{"compound": "NaH3N3C3O3Cl", "space_group": "R3m, no. 160", "system": "ε_biax = -2.25% in the (0001) plane, all other strains zero", "method": "DFT-LDA", "half-trace of the in-plane stress tensor (compression negative) [GPa]": -2.283}
{"compound": "Pb5S3Se2", "space_group": "R-3m", "method": "DFT (PBEsol)", "elastic constant C33 [GPa]": 82.13, "elastic constant C44 [GPa]": 49.62, "Poisson's ratio (Voigt–Reuss–Hill average)": 0.266, "polycrystalline longitudinal sound velocity [km/s]": 3.527, "transverse sound velocity v_t of the polycrystalline aggregate [km/s]": 1.991, "Debye temperature derived from elastic moduli [K]": 220.5}
{"compound": "AlCTaTi", "space_group": "P-6m2, no. 187", "method": "DFT (PBEsol)", "ΔH_f [eV per atom]": -0.7}
{"compound": "Ag2CO3", "space_group": "P21/m", "system": "at 7.5 GPa", "method": "MACE-MPA-0 (machine-learned potential)", "atomic volume [Å^3/atom]": 12, "measured": "Ag2CO3 (P21/m) at ambient pressure: volume 12.57 Å³/atom (diffraction)"}